Computed values

Compound, Symmetry, Case, Theory, Remark, Result, measured
Ti3WMo2B4, "Amm2, #38", "neutral antisite molybdenum on the titanium sublattice (12-fold site), 30-atom cell, μi = μi(pure element)", r2SCAN+SOC, -, formation energy 0.58 eV, -
InGa2, "Fd-3m, #227", "mercury substitutional on indium, 1-in-8 replacement", r2SCAN+rVV10, doubtful, density of states within about 0.4 eV of the Fermi level 0.416 states/eV per atom, -
TlCdF2Cl, "P4mm, #99", -, rVV10, -, formation energy -1.82 eV/atom, -
Y2TeSe, P63/mmc, "neutral Te-on-Se antisite, 32-atom cell", HISS, -, density of states within about 0.4 eV of the Fermi level 0.294 states/eV per atom, -
Ba8SiGeBr8, "P-1, #2", -, r2SCANh, -, calculated band gap 1.06 eV, -
ilmenite-type zinc metagermanate, "R-3, #148", "selenium substitutional on zinc, 1-in-8 replacement", DFT-r2SCAN, -, lattice constant a 5.002 Å; lattice constant c 14.01 Å; mean distance from the doped site to its 3 nearest neighbours 2.001 Å; change in volume per atom 2.567 %, -
ScTlGeBr6, P312, "(11-20) surface, 7.0 Å film", DFT-r2SCAN, -, ionization potential 6.96 eV, -
tetragonal triuranium silicide, -, "(101)-oriented surface, 4.8 Å thick layer", PBEsol+SOC, doubtful: it includes the strain energy of another functional's geometry, surface energy 1.95 J/m2, -
V2Ti2O7, "C2/m, #12", "(010)-oriented surface, 4.3 Å thick layer", DFT-HSE06, -, electron affinity 3.06 eV, -
LiLaC2O6, "C2/c, #15", "neutral oxygen self-interstitial, 40-atom cell, μi = μi(pure element)", PBEsol+D3(BJ), doubtful: it includes the strain energy of another functional's geometry, formation energy 1.29 eV, -
LiPtSn, "F-43m, #216", -, DFT-r2SCAN, -, lattice constant a 6.160 Å; density 9.116 g/cm³; mean distance to the nearest neighbour 2.667 Å; mean distance from Li to its 4 nearest neighbours 2.667 Å, -
Sc4InGeC2, "P-6m2, #187", -, DFT-HSE06, -, calculated band gap 0.00 eV, -
Li4AlGa3Se8, "I-4m2, #119", -, DFT-PBEsol, -, calculated band gap 1.36 eV, -
AlBN2, P-4m2, "(100) surface, 12.6 Å film", HSE12s, -, calculated smallest direct gap 3.901 eV, -
BiSeBr, P3m1, "sheet, 1 layer", DFT (LDA), -, electron effective mass 0.19 m_e, -
Y3IrNi2Al3, "P-62m, #189", -, DFT-r2SCAN, -, lattice constant a 7.030 Å; lattice constant c 3.909 Å; density 6.523 g/cm³; mean distance to the nearest neighbour 2.710 Å; shortest distance between two atoms 2.575 Å, -
PtCuZn3Sn2, "P63/mmc, #194", -, DFT-HSE06, -, density of states within about 0.4 eV of the Fermi level 0.217 states/eV per atom, -
Hg4SSe2Te, I-42m, -, r2SCANh, -, calculated gap between filled and empty levels 0.000 eV, -
Ti2MoNi9, "P4/mmm, #123", "iron substitutional on nickel (site 3 of 4), 1-in-36 replacement", r2SCAN+rVV10, -, density of states within about 0.4 eV of the Fermi level 0.917 states/eV per atom, -
YScCu2O4, "P-3m1, #164", "(11-20)-oriented surface, 5.0 Å thick layer", DFT-r2SCAN, -, electron affinity 1.77 eV, -
MgPd14In, P4/mmm, -, GAM, -, density of states within about 0.4 eV of the Fermi level 1.188 states/eV per atom, -
Na2TlPS4, "I-42m, #121", "(100)-oriented surface, 7.0 Å thick layer", DFT-r2SCAN, -, ionization potential 6.00 eV, -
ZrRh3Ge2, P63/mmc, -, vdW-DF3-opt1, -, density of states within about 0.4 eV of the Fermi level 0.373 states/eV per atom, -
LaScO3 (lanthanum scandium oxide), "P-6m2, #187", "titanium substitutional on scandium, 1-in-12 replacement", DFT-HSE06, -, calculated widest gap near the Fermi level 2.727 eV; calculated gap between filled and empty levels 0.000 eV, undoped LaScO3 (Pnma): band gap 6.0 eV (onset of optical conductivity)
ZrV3C4, "R-3m, #166", "(11-20)-oriented surface, 4.5 Å thick layer", DFT-PBEsol, -, surface energy 3.29 J/m2, -
Ni2CuAl3, "P4/mmm, #123", -, rev-vdW-DF2, -, density of states within about 0.2 eV of the Fermi level 0.314 states/eV per atom, -
cubic antiperovskite copper palladium nitride, -, "platinum substitutional on palladium, 1-in-8 replacement", BEEF-vdW, -, substitution energy 0.40 eV, -
InGaAlAs3, P3m1, -, DFT-r2SCAN, -, formation energy -0.47 eV/atom, -
L12 AgCu3, -, -, DFT (LDA), doubtful, mean Fermi velocity 8.499 10⁵ m/s, -
Ta6OsRu, "P4/mmm, #123", -, DFT (LDA), -, density of states within about 0.4 eV of the Fermi level 0.564 states/eV per atom, -
Sr2Ag3AlSn4, "P-4m2, #115", "neutral antisite silver on the tin sublattice (site 1 of 3), calculated in a cell of 30 atoms", r2SCAN+D3(BJ)-ATM, -, density of states within about 0.4 eV of the Fermi level 0.278 states/eV per atom, -
InGaTe3, Cc, "(010) surface, 6.4 Å film", DFT-HSE06, -, surface energy 0.23 J/m2, -